Calculated properties

With DFT (PBE), we obtain for tetragonal ScSi2TaO8 (space group I-4, #82) a hole mass (harmonic mean over directions) of 1.504 m_e.
Calculations on Zr4FeP (space group P4/mcc) with DFT (PBE) yield a largest spin moment on one atom of 0.000 μB.
Calculations on CsTlF2 (space group P4/mmm) with DFT-LDA yield a volume of 22 Å³ per atom.
Calculations on Sr2RuNbO6 (space group I4/m) (-4.5% biaxial strain in the (001) plane, other dimensions held) with optB88-vdW yield a net magnetic moment of 0.1 μB per atom.
Calculations on TiNbTe4 (space group P-6m2) (at 4 GPa) with rev-vdW-DF2 yield a volume of 25 Å³ per atom.
With DFT (PBEsol), we obtain for cubic BaS (space group F-43m, #216) (remark: without LO-TO splitting) a highest zone-center phonon frequency of 194 cm⁻¹. In the lab, BaS (Fm-3m) shows a highest zone-centre phonon of 150 cm⁻¹ (infrared reflection TO mode).
Calculations on tetragonal Pb2MoWO8 (space group I-4, #82) ([110] axis strained uniaxially by -2%) with DFT (PBEsol) yield a volume of 15 Å³ per atom.
With DFT (PBE), we obtain for Zn5SSe3Te (space group Imm2) (+0.8% biaxial strain in the (001) plane) (remark: doubtful) a static dielectric constant of 11.
Calculations on trigonal Cd3Zn3SSe5 (space group P3m1, #156) with PET-OMAD-S (machine-learned potential) yield a shear modulus (Hill average) of 19.50 GPa, a Young's modulus (Hill average) of 52.44 GPa, an elastic constant C11 of 79.45 GPa, an elastic constant C12 of 43.38 GPa, an elastic constant C13 of 39.05 GPa and an elastic constant C33 of 109.4 GPa.
Calculations on HfVNiSi2 (space group I-4m2) with DFT (PBEsol) yield a density of states within about 0.2 eV of the Fermi level of 0.948 states/eV per atom.
Calculations on cubic LaSnAlTiO6 (space group F-43m, #216) with DFT (PBE) yield a formation energy of -2.7 eV per atom.
Calculations on trigonal GeSi2 (space group P3m1, #156) (-1.6% equibiaxial strain in (11-20)) with HSE06 hybrid DFT yield a computed smallest direct gap of 1.808 eV.